Computed values

PBEsol run on La3 Pt1 Si2 (Pnma, No. 62) finished: magnetization M = 0.0 μ_B/atom
HSE06, on the structure from r2SCAN, of the electrons alone, at long wavelengths run on Na4Hf5O12 (P-3m1) finished: optical birefringence from the HSE06 hybrid functional = 0.016, n (HSE06) = 1.825
r2SCANh run on Al1 Cu1 Ge1 Se4 (I-4, No. 82) (remark: without LO-TO splitting) finished: ω_max(Γ) = 366 cm^-1
r2SCAN+rVV10 run on Ba1 Mg5 Sb4 (P-3m1, No. 164), (0001) facet finished: E_vac − E_VBM = 4.3 eV
HSE06 run on gamma-TeO2 (P212121) finished: calculated Eg^dir = 4.58 eV, ρ = 5.37 g cm⁻³, energy above the convex hull of competing phases = 11 meV/atom; vs measured: TeO2 (alpha-TeO2 (paratellurite), P41212): smallest direct gap = 3.79 eV (powder, diffuse reflectance spectroscopy); TeO2 (tetragonal 422, P41212): density = 5990 kg/m³
HSE06 run on stishovite (SiO2) finished: lattice thermal conductivity along the a axis at 300 K from the Boltzmann transport equation with HSE06 = 67.80 W/mK, lattice thermal conductivity κb at 300 K from HSE06 BTE calculations = 67.80 W/mK, HSE06 lattice thermal conductivity κ_lat in the c direction at 300 K from the phonon Boltzmann equation = 125.69 W/mK, phonon mean free path at which the normalized cumulative κL reaches 0.5 (BTE with HSE06, T = 300 K) = 50.8 nm, HSE06-BTE average κ_lat at 300 K with no isotope scattering = 89.03 W/mK, four-phonon scattering fraction for heat-carrying phonons at 300 K (BTE, HSE06) = 2.1 %; vs measured: thermal conductivity = 80 W/(m K) (single crystal, 295 K, time-domain thermoreflectance)
r2SCAN run on Ga1 Ho1 Pt1 (Pnma, No. 62) finished: ρ = 12.47 g cm⁻³, energy above the convex hull of competing phases = -69 meV/atom, density of states at the Fermi energy = 0.47 per eV per atom
HSE06 run on La1 O1 P1 Zn1 (P4/nmm, No. 129) finished: magnetization M = 0.0 μ_B/atom
Meep, on r2SCAN run on Ac2 O2 Zn1 (I4/mmm, No. 139) finished: wire grid polarizer contrast ratio at 365 nm = 5.0 dB, transmittance of the wire-grid polariser at a wavelength of 365 nm = 83 %
r2SCAN+rVV10 run on As1 La3 O1 (Pm-3m, No. 221), (110) facet (remark: perhaps lowered by a distortion) finished: surface energy = 0.8 J m⁻²
HSE06 run on AgZn2GaSe4 (I-42m) finished: lattice thermal conductivity along the a axis at 300 K from the Boltzmann transport equation with HSE06 = 3.67 W/mK, lattice thermal conductivity κb at 300 K from HSE06 BTE calculations = 3.67 W/mK, HSE06 lattice thermal conductivity κ_lat in the c direction at 300 K from the phonon Boltzmann equation = 3.61 W/mK, phonon mean free path at which the normalized cumulative κL reaches 0.5 (BTE with HSE06, T = 300 K) = 94.2 nm, HSE06-BTE average κ_lat at 300 K with no isotope scattering = 3.69 W/mK, four-phonon scattering fraction for heat-carrying phonons at 300 K (BTE, HSE06) = 18.3 %
r2SCAN run on Ag1 Al1 Ge1 O4 (R3c, No. 161) finished: shear modulus μ = 21 GPa, Young's modulus E = 56 GPa